{"compound": "InNa5S2", "space_group": "P4/nmm, #129", "method": "r2SCAN+rVV10", "minimum principal-axis plasma energy ħω_p,min [eV]": 0.02, "solar absorptance α_s (flat surface) [%]": 50, "LSPR quality factor −ε′/ε″ (λ = 633 nm)": 0.00, "reflectance at 633 nm [%]": 56, "visible light transmission (VLT) at 10 nm film thickness [%]": 86, "reflectance difference between polarizations at 633 nm [points]": 52}
{"compound": "BaBiHMg", "space_group": "P3m1, #156", "method": "r2SCAN with independent particles and r2SCAN's gap", "independent-particle electronic dielectric constant": 8.95, "polarization anisotropy of the absorption onset [eV]": 0.17}
{"compound": "GeHg3", "space_group": "R-3m, #166", "method": "r2SCAN+rVV10", "net magnetization [μB per atom]": 0.0}
{"compound": "full-Heusler Ni2ScSn", "method": "DFT (r2SCAN)", "formation enthalpy [eV atom⁻¹]": -0.5}
{"compound": "CdNa2S4Sn", "space_group": "I-42m, #121", "method": "r2SCAN, for one domain at 0 K", "magnitude of d_33 along [001] [pC/N]": 0.0}
{"compound": "GeSSe", "space_group": "Cc, #9", "system": "temperature: 300, bands: hse06, carriers: holes, doping: 19", "method": "derived from HSE06 and from r2SCAN's bands fitted to HSE06's (with spin-orbit coupling)", "calculated E_gap with SO coupling [eV]": 3.10}
{"compound": "InPt2Y", "space_group": "Fm-3m, #225", "method": "DFT (r2SCAN)", "solar absorptance α_s (flat surface) [%]": 27, "LSPR quality factor −ε′/ε″ (λ = 633 nm)": 2.10, "reflectance at 633 nm [%]": 79, "visible light transmission (VLT) at 10 nm film thickness [%]": 58, "reflectance difference between polarizations at 633 nm [points]": 0, "middle principal plasma frequency normalised by the highest": 1}
{"compound": "AlN", "space_group": "F-43m, #216", "method": "DFT (r2SCAN)", "average volume per atom [Å^3/atom]": 10, "experiment": "AlN (P63mc): volume 10.43 Å³/atom (diffraction)"}
{"compound": "Na2In", "space_group": "Cmcm", "method": "r2SCAN+rVV10", "ρ_calc [g/cm³]": 3.33, "energy of cohesion [eV atom⁻¹]": 1.80, "density of states at the Fermi level [per eV per atom]": 0.289}
{"compound": "Mg2ZnBN3", "space_group": "R3m", "method": "r2SCAN+rVV10 with independent particles and HSE06's gap, at long wavelengths", "Δn(ω→0) in the IPA": 0.049, "index of refraction n(λ → ∞) at the independent-particle level": 2.05}
{"compound": "MgSnN2", "space_group": "P-4m2", "method": "hybrid DFT (HSE06)", "calculated direct gap E_g^dir [eV]": 2.03, "ρ_calc [g/cm³]": 5.15, "experiment": "MgSnN2 (alloy, Fm-3m): band gap 2.3 eV"}
{"compound": "BeClI", "space_group": "Immm, #71", "method": "rev-vdW-DF2", "ρ_calc [g/cm³]": 3.20}